DFT results

| Crystal | Space group | Case | Functional | Result | measured |
|---|---|---|---|---|---|
| rhombohedral Sn$_5$SSe$_4$ | R$\bar{3}$m | - | PET-OMat-S (machine-learned potential) | shear modulus (Hill average) 22.63 GPa; Young's modulus (Hill average) 58.75 GPa; elastic constant C11 78.03 GPa; elastic constant C12 27.13 GPa; elastic constant C13 40.76 GPa; elastic constant C33 63.52 GPa | - |
| pyrite-type SnO2 | Pa-3 | - | GGA-PBE | shear modulus (Hill average) 98.52 GPa; Young's modulus (Hill average) 252.0 GPa; elastic constant C11 314.7 GPa; elastic constant C12 127.3 GPa; elastic constant C44 101.9 GPa | SnO2 (P42/mnm): shear modulus 101.7 GPa, Young's modulus 263 GPa (298 K) |
| NaLaTi2O6 | Pmm2 | - | LDA | shear modulus (Hill average) 102.8 GPa; Young's modulus (Hill average) 264.5 GPa; Poisson's ratio (Hill average) 0.286; longitudinal speed of sound in a polycrystal 8.122 km/s; transverse speed of sound in a polycrystal 4.445 km/s | - |
| rhombohedral MgZnSn$_2$O$_6$ | R3 | - | rigid-ion Morse (force field) | shear modulus (Hill average) 64.36 GPa; Young's modulus (Hill average) 168.8 GPa; elastic constant C11 288.3 GPa; elastic constant C12 115.1 GPa; elastic constant C13 81.45 GPa; elastic constant C33 228.0 GPa | - |
| tetragonal WMoS$_6$ | P4/mmm | - | PET-OMAD-S (machine-learned potential) | shear modulus (Hill average) 33.55 GPa; Young's modulus (Hill average) 90.09 GPa; elastic constant C11 139.4 GPa; elastic constant C12 109.1 GPa; elastic constant C13 36.92 GPa; elastic constant C33 213.2 GPa | - |
| cubic AlSb | F$\bar{4}$3m | constrained to the GaSb lattice | PET-MAD-S 1.6+D3(BJ) (machine-learned potential) | shear modulus (Hill average) 26.05 GPa; Young's modulus (Hill average) 67.82 GPa; elastic constant C11 79.22 GPa; elastic constant C12 45.98 GPa; elastic constant C44 35.20 GPa; Poisson's ratio (Hill average) 0.302 | unstrained AlSb (F-43m): Young's modulus 83 GPa (polycrystal, 298 K), C12 43.4 GPa, Poisson's ratio 0.268 (isotropic average of measured elastic constants); unstrained AlSb (ZnS type, F-43m): C11 89.4 GPa (single crystal, adiabatic); unstrained AlSb (zinc blende, F-43m): C44 40.76 GPa (300 K); unstrained AlSb (zincblende, F-43m): shear modulus 31.1 GPa (isotropic polycrystal average) |
| hexagonal LaAl$_3$C$_3$ | P6$_3$/mmc | - | PET-MAD-S 1.6 (machine-learned potential) | shear modulus (Hill average) 114.3 GPa; Young's modulus (Hill average) 269.4 GPa; elastic constant C11 286.1 GPa; elastic constant C12 63.61 GPa; elastic constant C13 63.79 GPa; elastic constant C33 299.5 GPa | - |
| rhombohedral ScGa$_2$AlO$_6$ | R3 | - | MACE-MPA-0 (machine-learned potential) | shear modulus (Hill average) 86.71 GPa; Young's modulus (Hill average) 225.5 GPa; elastic constant C11 343.0 GPa; elastic constant C12 156.1 GPa; elastic constant C13 107.8 GPa; elastic constant C33 282.2 GPa | - |
| trigonal In$_4$Se$_3$S | P3m1 | - | MACE-MPA-0+D3(BJ) (machine-learned potential) | shear modulus (Hill average) 16.10 GPa; Young's modulus (Hill average) 40.76 GPa; elastic constant C11 70.05 GPa; elastic constant C12 26.56 GPa; elastic constant C13 10.31 GPa; elastic constant C33 41.27 GPa | - |
| Mg3CdN2I2 | Cmm2 | - | GGA-PBEsol | shear modulus (Hill average) 18.89 GPa; Young's modulus (Hill average) 50.91 GPa | - |
| trigonal AuAlSn$_2$ | P$\bar{3}$m1 | - | PET-MAD-S 1.6 (machine-learned potential) | shear modulus (Hill average) 22.72 GPa; Young's modulus (Hill average) 61.47 GPa; elastic constant C11 97.25 GPa; elastic constant C12 54.52 GPa; elastic constant C13 52.71 GPa; elastic constant C33 112.7 GPa | - |
| monoclinic ZnGeO$_3$ | C2/m | - | MACE-MPA-0 (machine-learned potential) | shear modulus (Hill average) 46.56 GPa; Young's modulus (Hill average) 125.4 GPa; Poisson's ratio (Hill average) 0.347; longitudinal speed of sound in a polycrystal 5.959 km/s; transverse speed of sound in a polycrystal 2.887 km/s; elastic Debye temperature 433.6 K | - |
| tetragonal Fe$_2$CoPd | P4/mmm | - | PET-OMat-S (machine-learned potential) | shear modulus (Hill average) 55.84 GPa; Young's modulus (Hill average) 148.7 GPa; elastic constant C11 188.2 GPa; elastic constant C12 93.85 GPa; elastic constant C13 152.5 GPa; elastic constant C33 218.3 GPa | - |
| hexagonal LiNa$_2$CuSe$_2$ | P$\bar{6}$m2 | - | PET-OMAD-S (machine-learned potential) | shear modulus (Hill average) 20.91 GPa; Young's modulus (Hill average) 52.11 GPa; elastic constant C11 97.63 GPa; elastic constant C12 38.52 GPa; elastic constant C13 16.59 GPa; elastic constant C33 30.27 GPa | - |
| trigonal MoSiC$_2$ | P3m1 | - | PET-MAD-S 1.6 (machine-learned potential) | shear modulus (Hill average) 91.02 GPa; Young's modulus (Hill average) 239.0 GPa; elastic constant C11 349.6 GPa; elastic constant C12 128.3 GPa; elastic constant C13 136.8 GPa; elastic constant C33 421.4 GPa | - |
| tetragonal Ni$_2$InSb | P4/mmm | - | PET-OMat-S (machine-learned potential) | shear modulus (Hill average) 11.05 GPa; Young's modulus (Hill average) 32.01 GPa; elastic constant C11 115.4 GPa; elastic constant C12 100.9 GPa; elastic constant C13 95.76 GPa; elastic constant C33 125.5 GPa | - |
| chalcopyrite ZnGeP2 | I-42d | - | CHGNet 0.3.0 (machine-learned potential) | shear modulus (Hill average) 8.98 GPa; Young's modulus (Hill average) 25.61 GPa; elastic constant C11 74.17 GPa; elastic constant C12 59.01 GPa; elastic constant C13 51.70 GPa; elastic constant C33 58.00 GPa | - |
| trigonal YSc$_2$N$_3$ | P$\bar{3}$m1 | - | PET-MAD-S 1.6+D3(BJ) (machine-learned potential) | shear modulus (Hill average) 149.6 GPa; Young's modulus (Hill average) 349.7 GPa; elastic constant C11 366.0 GPa; elastic constant C12 79.77 GPa; elastic constant C13 75.97 GPa; elastic constant C33 390.9 GPa | - |
| trigonal WMoN$_2$ | P$\bar{3}$m1 | - | PET-OMAD-S (machine-learned potential) | shear modulus (Hill average) 207.8 GPa; Young's modulus (Hill average) 522.6 GPa; elastic constant C11 546.7 GPa; elastic constant C12 250.4 GPa; elastic constant C13 241.7 GPa; elastic constant C33 682.5 GPa | - |
| trigonal In$_2$PAs | P3m1 | - | WC | shear modulus (Hill average) 28.49 GPa; Young's modulus (Hill average) 74.06 GPa; elastic constant C11 104.1 GPa; elastic constant C12 45.75 GPa; elastic constant C13 34.35 GPa; elastic constant C33 117.4 GPa | - |
| FePtNi2 | P2/m | - | MACE-MPA-0 (machine-learned potential) | shear modulus (Hill average) 94.25 GPa; Young's modulus (Hill average) 246.7 GPa | - |
| hexagonal BaAlBO$_3$F$_2$ | P$\bar{6}$2c | - | GGA-PBEsol | shear modulus (Hill average) 40.41 GPa; Young's modulus (Hill average) 103.1 GPa; elastic constant C11 156.9 GPa; elastic constant C12 78.70 GPa; elastic constant C13 40.03 GPa | - |
| rhombohedral NbAl$_5$ | R$\bar{3}$c | - | PET-OMat-S (machine-learned potential) | shear modulus (Hill average) 70.97 GPa; Young's modulus (Hill average) 173.8 GPa; elastic constant C11 171.5 GPa; elastic constant C12 44.43 GPa; elastic constant C13 77.47 GPa; elastic constant C33 223.1 GPa | - |
| trigonal InAl$_2$Sb$_2$As | P3m1 | - | PET-OMat-S (machine-learned potential) | shear modulus (Hill average) 26.72 GPa; Young's modulus (Hill average) 67.73 GPa; elastic constant C11 89.48 GPa; elastic constant C12 30.79 GPa; elastic constant C13 25.16 GPa; elastic constant C33 95.39 GPa | - |